{"formula": "delafossite InCuO2", "sg": "R-3m", "xc": "MACE-MPA-0+D3(BJ) (machine-learned potential)", "volume [Å3/atom]": 14.0, "experiment": "volume 13.60 Å³/atom (diffraction)"}
{"formula": "AgCaAs", "sg": "P-62m", "xc": "RPBE", "volume [Å3/atom]": 22.9, "experiment": "volume 21.32 Å³/atom (diffraction)"}
{"formula": "V2CaO6", "sg": "C2/m", "xc": "PET-OMat-S (machine-learned potential)", "volume [Å3/atom]": 15.9}
{"formula": "In", "sg": "Im-3m", "xc": "PET-MAD-S 1.6 (machine-learned potential)", "volume [Å3/atom]": 26.4, "experiment": "In (I4/mmm): volume 26.02 Å³/atom (diffraction)"}
{"formula": "Mo5Ti2", "sg": "C2/m", "xc": "PBEsol", "volume [Å3/atom]": 15.3}
{"formula": "W2MoSi6", "sg": "C222", "xc": "PBE", "volume [Å3/atom]": 13.6}
{"formula": "Al2FeMo3", "sg": "P4mm", "xc": "PBEsol", "volume [Å3/atom]": 14.2}
{"formula": "NiFe2", "sg": "Immm", "xc": "PET-OMat-S (machine-learned potential)", "volume [Å3/atom]": 11.5}
{"formula": "ordered Sc0.75Al0.25N", "sg": "Pm-3m", "xc": "PET-OMat-S (machine-learned potential)", "volume [Å3/atom]": 10.9}
{"formula": "tetragonal Zn2BaAs2", "xc": "PET-MAD-S 1.6 (machine-learned potential)", "volume [Å3/atom]": 23.1, "experiment": "Zn2BaAs2 (Pnma): volume 23.19 Å³/atom (diffraction)"}
{"formula": "PbTi3", "sg": "P6_3/mmc", "xc": "r2SCAN", "volume [Å3/atom]": 18.4}
{"formula": "Ni3Pd", "sg": "Pmmn", "xc": "MEAM (force field)", "volume [Å3/atom]": 12.1}
{"formula": "Au5Li2", "sg": "C2/m", "xc": "PBE", "volume [Å3/atom]": 16.8}
{"formula": "Cd3Mg3S3Te2Se", "sg": "P31m", "xc": "PBE", "volume [Å3/atom]": 28.5}
{"formula": "NbV2B2C", "sg": "P-3m1", "xc": "MACE-MPA-0 (machine-learned potential)", "volume [Å3/atom]": 10.4}
{"formula": "Mo3S4Se2", "sg": "Cm", "xc": "MACE-MPA-0+D3(BJ) (machine-learned potential)", "volume [Å3/atom]": 18.5}
{"formula": "ordered Si2Sn0.5Ge0.5C", "sg": "Pm", "xc": "PBEsol", "volume [Å3/atom]": 16.6}
{"formula": "pyrite TiO2", "xc": "MACE-MPA-0 (machine-learned potential)", "volume [Å3/atom]": 9.8, "experiment": "TiO2 (P42/mnm): volume 10.39 Å³/atom (diffraction)"}
{"formula": "ordered Sn0.75Ge0.25O2", "sg": "Immm", "xc": "rigid-ion Morse (force field)", "volume [Å3/atom]": 11.3}
{"formula": "MgGePAs", "sg": "R3m", "xc": "PET-OMat-S (machine-learned potential)", "volume [Å3/atom]": 24.5}
{"formula": "ordered Co2Hf0.5Zr0.5Si2", "sg": "C2/m", "xc": "PBE", "volume [Å3/atom]": 13.4}
{"formula": "WNbS2Se2", "sg": "P-6m2", "xc": "PBE+D3(BJ)", "volume [Å3/atom]": 19.2}
{"formula": "ordered Ga0.5Al0.5Sb", "sg": "R3m", "xc": "PET-OMat-S (machine-learned potential)", "volume [Å3/atom]": 30.1}
{"formula": "MnCoPd2", "sg": "Pmmm", "xc": "PBE", "volume [Å3/atom]": 14.1}